NiWO4 (P2/c), +1.5% biaxial strain in the (001) plane, other dimensions held
functional: DFT-PBE
mean electron mass: 1.00 electron masses

tetragonal SnTi3S8 (No. 115)
functional: DFT-PBE
volume: 19.5 Å³ per atom

B4 magnesium oxide, +3% isotropic strain within the (11-20) plane
functional: vdW-DF
energy relative to the unstrained cell: 12.39 meV/atom
mean in-plane stress, positive in tension: 5.338 GPa

orthorhombic ZrHfSi2O8 (No. 21)
functional: DFT (r2SCAN)
volume: 11.3 Å³ per atom

orthorhombic TaNb3Si8 (No. 21)
functional: DFT-PBE
energy of formation: -0.51 eV per atom

MgTiS3 (P1)
functional: DFT (r2SCAN)
longest distance from Mg to its first shell of neighbours: 2.649 Å

orthorhombic copper(II) fluoride (CuF2) (No. 61), uniaxially strained by +0.5% along [100]
functional: r2SCAN+D3(BJ)
largest spin moment on one atom: 0.742 μB
energy relative to the unstrained cell: 0.073 meV/atom
uniaxial stress, positive in tension: 0.411 GPa
experimental value: CuF2 (P21/c): ordered moment = 0.75 μB (for Cu, at 1.9 K, by neutron diffraction, on a powder)

NiRu3Si8 (Pm-3m)
functional: MACE-MPA-0 (machine-learned potential)
elastic constant C11: 156.1 GPa
elastic constant C12: 171.3 GPa
elastic constant C44: 32.57 GPa

Li2ScAsS4 (C2/m)
functional: MACE-MPA-0 (machine-learned potential)
volume: 18.1 Å³ per atom

rhombohedral Al2Cu3Co3 (No. 166)
functional: PET-OMat-S (machine-learned potential)
energy of formation: -0.12 eV per atom

Mg6SeTe5 (Cm)
functional: HSEsol
calculated band gap: 2.99 eV

cubic FeTlCs2F6 (No. 225)
functional: DFT-PBEsol
largest spin moment on one atom: 4.156 μB

orthorhombic CoTi2TaSi4 (No. 47)
functional: MS2
volume: 13.9 Å³ per atom

tetragonal Ru2GdGe2 (No. 139), +0.5% isotropic strain within the (001) plane
functional: DFT-PBEsol
strain normal to the (001) plane: -0.487 %

rhombohedral Cd4CsAs3 (No. 166)
functional: DFT (r2SCAN)
energy of formation: -0.36 eV per atom

cubic TiGe (No. 216)
functional: MS2
calculated band gap: 0.24 eV

orthorhombic Nb2Cr2MgO9 (No. 36)
functional: PBE+U
net moment: 0.43 μB per atom

Fe2CoPtNi4 (Pmm2), +4.5% uniaxial strain along [010]
functional: DFT-PBEsol
calculated band gap: 0.00 eV

orthorhombic ReTeMoO9 (No. 38)
functional: SevenNet-l3i5 (machine-learned potential)
volume: 15.8 Å³ per atom

trigonal GeSi2 (No. 156), uniaxially strained by -2% along [0001]
functional: DFT-PBE
volume: 21.2 Å³ per atom

tetragonal Be2Li2CTe (No. 99), at p = 15 GPa
functional: DFT-PBE
remark: doubtful
shortest distance from C to its first shell of neighbours: 1.766 Å
longest distance from C to its first shell of neighbours: 1.766 Å

monoclinic Ni2PdIrSi4 (No. 6)
functional: SevenNet-l3i5 (machine-learned potential)
energy of formation: -0.56 eV per atom

ScAlN2 (P3m1)
functional: DFT-PBE
remark: doubtful
mean electron mass: 1.25 electron masses

wurtzite cadmium selenide (No. 186)
functional: hybrid DFT (HSE06)
calculated band gap: 1.23 eV
experimental value: band gap = 1.75 eV (hexagonal)

Janus SnSSe (No. 156), -1.2% isotropic strain within the (0001) plane
functional: PBE+D3(BJ)
energy relative to the unstrained cell: 2.874 meV/atom
mean in-plane stress, positive in tension: -1.630 GPa

Ag2TaNbO6 (R-3)
functional: DFT-PBE
hole mass (harmonic mean over directions): 1.862 m_e

monoclinic GaScSi2O7 (No. 5), at p = 15 GPa
functional: DFT-PBEsol
calculated band gap: 4.60 eV

monoclinic PtVSe4 (No. 12)
functional: RPBE
remark: doubtful: it includes the strain energy of another functional's geometry
energy of formation: -0.36 eV per atom

CuAu-ordered Ga2PAs, +1% isotropic strain within the (100) plane
functional: GFN1-xTB (tight binding)
energy relative to the unstrained cell: 1.785 meV/atom
mean in-plane stress, positive in tension: 1.235 GPa

hexagonal Ga2La (No. 191), keeping the SrGa2 lattice
functional: revPBE
calculated band gap: 0.00 eV
experimental value: unstrained Ga2La (P6/mmm): band gap = 0 eV (a metal, no gap)

alpha-zirconium (No. 194), -1.5% isotropic strain within the (10-10) plane
functional: DFT-PBE
remark: without LO-TO splitting
top optical phonon: 158 cm⁻¹

Ge2MoCrTe6, sheet, +1% in-plane biaxial strain
functional: DFT (LDA)
electron affinity: 5.13 eV